{"formula": "sellaite (magnesium fluoride)", "case": "pressure: 6 GPa", "xc": "LDA", "calculated energy gap [eV]": 7.18, "expt.": "MgF2 (P42/mnm) at ambient pressure: band gap 12.4 eV (reflectance)"}
{"formula": "zincblende aluminium phosphide", "sg": "#216", "case": "pressure: 4.5 GPa", "xc": "GW (G0W0@PBEsol)", "calculated energy gap [eV]": 2.19, "expt.": "AlP (zincblende, F-43m) at ambient pressure: band gap 2.45 eV (298 K, indirect)"}
{"formula": "trigonal MgBe2N2", "sg": "#164", "case": "uniaxial strain ∥ [0001]: +1%, transverse dimensions constant", "xc": "PBE0", "calculated energy gap [eV]": 6.03}
{"formula": "rock-salt PbSe", "sg": "Fm-3m", "case": "+2.4% uniaxial strain along [001]", "xc": "PBEsol", "remark": "doubtful: the gap is so narrow that the bands may be inverted", "hole conductivity effective mass (directional harmonic mean) [m₀]": 0.099, "expt.": "unstrained PbSe (halite, Fm-3m): hole mass 0.34 m_e"}
{"formula": "zinc(II) selenide (ZnSe)", "xc": "SevenNet-0 (machine-learned potential)", "volume [Å3/atom]": 23.6, "expt.": "volume 22.55 Å³/atom (diffraction)"}
{"formula": "KYS2", "sg": "R-3m", "case": "at 2 GPa", "xc": "PBEsol", "length of lattice vector a [Å]": 3.945, "unit-cell parameter c [Å]": 21.37, "ρ [g cm⁻³]": 3.322, "mean nearest-neighbour distance [Å]": 2.808, "shortest bond length from S to its first coordination sphere [Å]": 2.714, "longest center-to-vertex distance in the S coordination polyhedron [Å]": 2.714, "expt.": "KYS2 (R-3m) at ambient pressure: a = 4.022, c = 21.884 Å (293 K, diffraction)"}
{"formula": "rhombohedral W4Ti", "sg": "#166", "xc": "EAM (force field)", "remark": "without LO-TO splitting", "top zone-centre optical mode [cm⁻¹]": 303}
{"formula": "hexagonal tantalum diboride", "case": "-2% (11-20) biaxial strain", "xc": "PET-MAD-S 1.6 (machine-learned potential)", "lowest Γ-point phonon frequency excluding acoustic modes (imaginary reported as negative) [cm⁻¹]": 418.0}
{"formula": "SiSn", "sg": "P-6m2", "case": "-0.8% biaxial strain in the (0001) plane", "xc": "PBEsol", "remark": "doubtful: the gap is so narrow that the bands may be crossed or inverted", "calculated energy gap [eV]": 0.10}
{"formula": "trigonal CaMg2Sb2", "sg": "#164", "xc": "r²SCAN", "remark": "doubtful: it includes the strain energy of another functional's geometry", "formation energy [eV atom⁻¹]": -0.88}
{"formula": "2H-silicon carbide", "case": "-0.75% (10-10) biaxial strain", "xc": "GFN1-xTB (tight binding)", "calculated Eg (direct) [eV]": 4.239, "expt.": "unstrained SiC (cubic, F-43m): smallest direct gap 6.0 eV (300 K)"}
{"formula": "MgO", "sg": "Fm-3m", "case": "-2.4% biaxial strain in the (111) plane", "xc": "SevenNet-0+D3(BJ) (machine-learned potential)", "volume [Å3/atom]": 9.0, "expt.": "unstrained MgO (Fm-3m): volume 9.35 Å³/atom (300 K, diffraction)"}
{"formula": "perovskite potassium magnesium trifluoride", "xc": "PET-MAD-S 1.6+D3(BJ) (machine-learned potential)", "lattice thermal conductivity (κxx + κyy + κzz)/3 at 300 K [W/(m K)]": 8.329, "κl,avg (300 K, no isotope scattering) [W/(m K)]": 8.413, "expt.": "thermal conductivity 10 W/(m K) (295 K)"}
{"formula": "rhombohedral dibarium nitride (Ba2N)", "sg": "#166", "case": "+3% (0001) biaxial strain", "xc": "SevenNet-l3i5 (machine-learned potential)", "volume [Å3/atom]": 37.7, "expt.": "unstrained Ba2N (R-3m): volume 35.03 Å³/atom (293 K, diffraction)"}
{"formula": "C15 ZrMo2", "sg": "#227", "case": "pressure: 5 GPa", "xc": "EAM (force field)", "volume [Å3/atom]": 17.7, "expt.": "ZrMo2 (Fd-3m) at ambient pressure: volume 18.36 Å³/atom (diffraction)"}
{"formula": "cubic Tl3TaS4", "sg": "#217", "xc": "LDA", "remark": "doubtful: it includes the strain energy of another functional's geometry", "formation energy [eV atom⁻¹]": -0.64}
{"formula": "cubic Rb4I3F", "sg": "#221", "xc": "PBEsol", "average ε∞": 2.636, "zero-frequency electronic refractive index (directional average)": 1.624, "birefringence (ne − no)": 0.000}
{"formula": "NbTaMo2", "sg": "Fm-3m", "xc": "PBEsol", "DOS within ~0.2 eV of EF [states/eV per atom]": 0.587, "unscreened plasma energy averaged over polarisation directions [eV]": 8.246, "direction-averaged ρλ [10⁻¹⁶ Ω m²]": 6.520}
{"formula": "rhombohedral aluminium carbide", "case": "pressure: 12 GPa", "xc": "PBEsol", "length of lattice vector a [Å]": 3.269, "unit-cell parameter c [Å]": 24.43, "ρ [g cm⁻³]": 3.173, "mean nearest-neighbour distance [Å]": 1.925, "shortest bond length from Al to its first coordination sphere [Å]": 1.881, "longest center-to-vertex distance in the Al coordination polyhedron [Å]": 2.122, "expt.": "Al4C3 (R-3m) at ambient pressure: a = 3.33, c = 24.89 Å (X-ray diffraction); Al4C3 (hexagonal, R-3m) at ambient pressure: density 2.95 g/cm³ (298 K)"}
{"formula": "Li8TeS3", "sg": "Pm-3m", "xc": "r²SCAN+D3(BJ)", "remark": "doubtful: it includes the strain energy of another functional's geometry", "alloy formation enthalpy from the Fm-3m parent compounds Li2S and Li2Te [meV atom⁻¹]": 38.03}
{"formula": "alpha-beryllium sulphate", "case": "+2.4% (001) biaxial strain", "xc": "PBEsol", "remark": "doubtful", "hole conductivity effective mass (directional harmonic mean) [m₀]": 5.726}
{"formula": "tetragonal CdSnSe2", "sg": "#115", "case": "in the unit cell of CdZnSe2", "xc": "r²SCAN", "remark": "doubtful", "DOS within ~0.2 eV of EF [states/eV per atom]": 0.142}
{"formula": "ferroelectric LN", "sg": "#161", "case": "pressure: 16 GPa", "xc": "PBEsol", "remark": "without LO-TO splitting", "top zone-centre optical mode [cm⁻¹]": 919, "expt.": "LiNbO3 (R-3) at ambient pressure: highest zone-centre phonon 738 cm⁻¹ (powder, Raman scattering)"}
{"formula": "cubic mercury(II) fluoride (HgF2)", "sg": "#225", "case": "uniaxial strain ∥ [111]: -2.4%", "xc": "HSE06@PBE", "calculated Eg (direct) [eV]": 2.845}